At the PW91 level, a MnFe3(11-20) slab in No. 187 (slab thickness = 7.3 Å) (remark: doubtful) shows a calculated bandgap energy of 0.00 eV.
According to r2SCAN+rVV10, hexagonal perovskite rubidium nickel chloride has a calculated bandgap energy of 2.17 eV.
At the HSE06 level, the (001) surface of rock-salt GaN in Fm-3m (8.5 Å film) shows a calculated bandgap energy of 1.28 eV. In experiments on bulk GaN (hexagonal, P63mc), the band gap is 3.4 eV.
At the rVV10 level, a L12 YIn3(111) slab (slab thickness = 10.5 Å) shows a calculated bandgap energy of 0.00 eV. Experimentally, bulk YIn3 (Pm-3m) has a band gap of 0 eV (a metal, no gap).